Calculated properties

Crystal	Space group	Functional	Bulk modulus B [GPa]	measured
Fe₂Co₄NiPtB₄	Amm2, #38	PET-OMat-S (machine-learned potential)	245	-
Pb₃TeO₄I₂	Amm2, #38	GGA-PBEsol	45	-
Ti4Te3Se	C2	PET-OMat-S (machine-learned potential)	95	-
HfPt₄	I4/m, #87	SevenNet-l3i5 (machine-learned potential)	216	-
Hf₃TaRh₂	P4/mmm, #123	GGA-PBEsol	179	-
YGe2NbO8	I-4	CAM-B3LYP	219	-
NaK₂OCl	P4/mbm, #127	SevenNet-l3i5 (machine-learned potential)	22	-
Sr₂SnBi₂	Cmc2₁, #36	GGA-PBEsol	30	-
Li4HgN2	R-3m	GGA-PBEsol	68	-
Sr₂Bi₃	Immm, #71	r²SCAN	38	-
2H-CuGaO₂	P6₃/mmc, #194	r²SCAN	176	CuGaO2 (delafossite, R-3m): bulk modulus = 202 GPa (powder)
Fe₅In	P3̄m1, #164	PET-OMat-S (machine-learned potential)	125	-